Computed values

| Crystal | Symmetry | System | experiment | Method | Remark | Result |
|---|---|---|---|---|---|---|
| WRu3 | Imm2 | -3% uniaxial strain along [001] | - | PBEsol | - | mean density of states in a window of roughly ±0.2 eV centred on E_F 0.785 states/eV per atom; mean Fermi velocity ⟨v_F⟩ 4.895 10⁵ m/s; strain energy 19.30 meV atom⁻¹; uniaxial stress (tension positive) -14.79 GPa |
| Co₂InMnN | P4/mmm | +1.6% uniaxial strain along [001], other dimensions held | - | PBEsol | - | mean density of states in a window of roughly ±0.2 eV centred on E_F 0.938 states/eV per atom; spin polarization P close to the Fermi level -17.98 %; highest spin moment of any atom 2.452 μ_B; magnetocrystalline anisotropy K per atom (K > 0 for an easy axis) -0.102 meV atom⁻¹; MAE density (easy axis if positive) -1.434 MJ/m³; orbital contribution to the magnetic moment of the most magnetic element 0.018 μ_B |
| D019 Fe₃Ga | - | spins parallel | Fe3Ga (Fm-3m): ordered moment = 2.5 μB (for Fe) | PBEsol+SOC | - | mean density of states in a window of roughly ±0.2 eV centred on E_F 0.776 states/eV per atom; highest spin moment of any atom 2.131 μ_B; magnitude of the largest atomic orbital magnetic moment 0.051 μ_B |
| V2PdSi2 | P4/mbm | -2.25% biaxial strain in the (001) plane | - | PBEsol | - | mean density of states in a window of roughly ±0.2 eV centred on E_F 0.828 states/eV per atom; strain energy 12.20 meV atom⁻¹; avg. in-plane stress (+ = tension) -6.686 GPa |
| BaPb₃ | Pm3̄m | - | - | LDA | doubtful | mean density of states in a window of roughly ±0.2 eV centred on E_F 0.279 states/eV per atom; mean Fermi velocity ⟨v_F⟩ 4.848 10⁵ m/s |
| L12 Rh₃V | - | +0.8% biaxial strain in the (001) plane | - | PBEsol+SOC | doubtful: the average over energy may be far from the value at the Fermi level itself, and can even change the other way | mean density of states in a window of roughly ±0.2 eV centred on E_F 0.624 states/eV per atom |
| Te | Pm3̄m | - | - | r2SCAN | - | mean density of states in a window of roughly ±0.2 eV centred on E_F 0.539 states/eV per atom; mean Fermi velocity ⟨v_F⟩ 16.35 10⁵ m/s |
| Au₂Ga₃Zn₃ | R32 | - | - | SG4 | - | mean density of states in a window of roughly ±0.2 eV centred on E_F 0.186 states/eV per atom |
| Ti2VNi3 | R-3m | on the lattice of Zr2VNi3 | - | WC | - | mean density of states in a window of roughly ±0.2 eV centred on E_F 1.527 states/eV per atom |
| Fe₇Ni₃ | C2/m | +2% uniaxial strain along [001] | - | HSE06 | - | mean density of states in a window of roughly ±0.2 eV centred on E_F 0.317 states/eV per atom; spin polarization P close to the Fermi level -36.47 %; highest spin moment of any atom 3.191 μ_B |
| Ba₃Ge₄ | Immm | - | - | PBEsol | - | mean density of states in a window of roughly ±0.2 eV centred on E_F 0.568 states/eV per atom |
| Co₂TaV | P2₁/m | - | - | SCAN+rVV10 | - | mean density of states in a window of roughly ±0.2 eV centred on E_F 0.556 states/eV per atom |
| BMn | Cmcm | +0.8% biaxial strain in the (010) plane | - | r2SCAN | - | mean density of states in a window of roughly ±0.2 eV centred on E_F 0.294 states/eV per atom; mean Fermi velocity ⟨v_F⟩ 3.366 10⁵ m/s; spin polarization P close to the Fermi level -1.09 %; highest spin moment of any atom 2.198 μ_B |
| BiCa₂Sb₃Sn₄ | Pm | - | - | HSE06 | - | mean density of states in a window of roughly ±0.2 eV centred on E_F 0.291 states/eV per atom |
| CaGa₆Pt | P4/mmm | +1% biaxial strain in the (001) plane, other dimensions held | - | PBEsol | - | mean density of states in a window of roughly ±0.2 eV centred on E_F 0.288 states/eV per atom; strain energy 1.687 meV atom⁻¹; avg. in-plane stress (+ = tension) 1.543 GPa |
| In5N2PAs2 | R3m | - | - | rSCAN | - | mean density of states in a window of roughly ±0.2 eV centred on E_F 0.077 states/eV per atom |